Calculated properties

With DFT (LDA), we obtain for beta-Mo2Bi2O9 a highest zone-centre mode frequency (LO/TO splitting included) of 915 1/cm.
With SCAN, we obtain for B1 lanthanum monotelluride a bulk modulus B0 of 58 GPa. When it is measured, the bulk modulus is 60.6 GPa.
Calculations on gadolinium hexaboride (space group #221) with rVV10 yield an elastic tensor component C33 of 459 GPa, an elastic tensor component C44 of 54.2 GPa and an elastic tensor component C66 of 54.2 GPa. Measurements on it find a C44 of 42 GPa (single crystal, 200 K, ultrasonic).
With hybrid DFT (HSE06), we obtain for GGG (GGG) an elastic tensor component C33 of 282 GPa, an elastic tensor component C44 of 90.8 GPa and an elastic tensor component C66 of 90.8 GPa. As measured, it has a C44 of 90.2 GPa (garnet, single crystal, 293 K, sample labelled [100]).
With revPBE+D3, we obtain for NbS2Cl2 (space group C2/m) a volume per atom of 20.5 Å³ per atom. As measured, NbS2Cl2 (C2/m) has a volume of 21.75 Å³/atom (diffraction).
With vdW-DF-cx, we obtain for orthoferrite SmFeO3 (space group Pnma) (remark: 4f levels left out) a calculated bandgap of 0.51 eV. Experimentally, SmFeO3 (Pnma) has an optical gap of 2.06 eV.
With revPBE, we obtain for ZrTe3O8 (space group #206) (remark: of the electrons alone, at long wavelengths) a n of 2.09 and a Δn of 0.000.
With vdW-DF3-opt2, we obtain for Ni13Nd3B2 (space group #191) a longitudinal elastic wave velocity of 5.44 km s⁻¹, a transverse elastic wave velocity of 2.90 km s⁻¹ and a ΘD of 409 K. In the lab, it shows a Debye temperature of 285.9 K (from data over 0.3-300 K).